First-principles data

## Ti2IrSi3 [P4/mmm]
DFT (PBEsol) results
remark: without LO-TO splitting
maximum zone-center phonon frequency (no LO-TO splitting): 419 1/cm

## SiF4 [I-43m], at 4 GPa
r2SCAN+D3(BJ) results
remark: without LO-TO splitting
maximum zone-center phonon frequency (no LO-TO splitting): 985 1/cm

## GeAs [I4mm]
GAM results
remark: without LO-TO splitting
maximum zone-center phonon frequency (no LO-TO splitting): 223 1/cm
experiment: GeAs (C2/m): highest zone-centre phonon = 308 cm⁻¹ (single crystal, polarized Raman)

## InAuTe2 [P-4m2, tetragonal]
DFT (PBEsol) results
remark: without LO-TO splitting
maximum zone-center phonon frequency (no LO-TO splitting): 165 1/cm

## Ni2La2GeSi [P-6m2, hexagonal]
PET-OMat-S (machine-learned potential) results
remark: without LO-TO splitting
maximum zone-center phonon frequency (no LO-TO splitting): 294 1/cm

## GeSSe [P21/m, monoclinic]
r2SCAN+rVV10 results
remark: without LO-TO splitting
maximum zone-center phonon frequency (no LO-TO splitting): 358 1/cm

## Ga5RuSc [P4/mmm, tetragonal]
HISS results
remark: without LO-TO splitting
maximum zone-center phonon frequency (no LO-TO splitting): 286 1/cm

## orthorhombic zinc silicon nitride
DFT (r2SCAN) results
remark: without LO-TO splitting
maximum zone-center phonon frequency (no LO-TO splitting): 946 1/cm

## CaNaCs2F6 [Fm-3m, cubic], at 6 GPa
PET-MAD-S 1.6 (machine-learned potential) results
remark: without LO-TO splitting
maximum zone-center phonon frequency (no LO-TO splitting): 467 1/cm

## ZnCdBe2Te4 [I-4, tetragonal]
PET-OMAD-S (machine-learned potential) results
remark: without LO-TO splitting
maximum zone-center phonon frequency (no LO-TO splitting): 470 1/cm

## Be2K2PAs [P-6m2, hexagonal]
DFT (PBEsol) results
remark: without LO-TO splitting
maximum zone-center phonon frequency (no LO-TO splitting): 588 1/cm

## Ga2O3 [R-3], at 9 GPa
DFT (r2SCAN) results
remark: without LO-TO splitting
maximum zone-center phonon frequency (no LO-TO splitting): 735 1/cm
experiment: Ga2O3 (beta, monoclinic, C2/m) at ambient pressure: highest zone-centre phonon = 767.3 cm⁻¹ (293 K, polarized micro-Raman)

## TiSb2O6F2 [P-3]
DFT (LDA) results
remark: without LO-TO splitting
maximum zone-center phonon frequency (no LO-TO splitting): 797 1/cm

## Ta2Si3C4Ge [R3m, rhombohedral], at 6 GPa
PET-OMat-S (machine-learned potential) results
remark: without LO-TO splitting
maximum zone-center phonon frequency (no LO-TO splitting): 901 1/cm

## CsCl-type KH [Pm-3m], -2.4% biaxial strain in the (001) plane
PET-OMat-S+D3(BJ) (machine-learned potential) results
remark: without LO-TO splitting
maximum zone-center phonon frequency (no LO-TO splitting): 500 1/cm

## ordered Si0.5Ge0.25Sn0.25 [Pmm2, orthorhombic]
PET-OMAD-S (machine-learned potential) results
remark: without LO-TO splitting
maximum zone-center phonon frequency (no LO-TO splitting): 450 1/cm